Simulation summary

r2SCAN predicts that perovskite strontium germanate has an average volume per atom of 11.0 Å³/atom. Measurements on SrGeO3 (C2/c) find a volume of 15.91 Å³/atom (293 K, diffraction).
LDA gives YAuGe [P63mc] an average volume per atom of 19.7 Å³/atom. Measurements on it find a volume of 20.52 Å³/atom (diffraction).